Simulation summary

* orthorhombic MgSiN₂, ruthenium at the silicon position, 1 in 8: TM (remark: doubtful) calculated max. energy gap near E_F 1.430 eV [experimental value: undoped MgSiN2 (wurtzite-type superstructure, orthorhombic, Pna21): band gap = 5.6 eV (powder, X-ray absorption and emission spectroscopy)]
* CuBC4N4 (P-43m), Au substituting for B, 1 in 4: DD-RSH-CAM calculated max. energy gap near E_F 5.344 eV, calculated electronic gap between occupied and empty levels 5.344 eV
* CaSb₂F₁₂, neutral fluorine vacancy defect (site 5 of 6) in a sheet, 30-atom cell: DFT-HSE06 calculated max. energy gap near E_F 2.884 eV, calculated electronic gap between occupied and empty levels 2.261 eV, total magnetic moment per cell 1 μB, largest single-site spin moment (m_max) 0.161 μB
* ilmenite-type ZnGeO₃: DFT-HSE06 calculated max. energy gap near E_F 4.425 eV, calculated electronic gap between occupied and empty levels 4.425 eV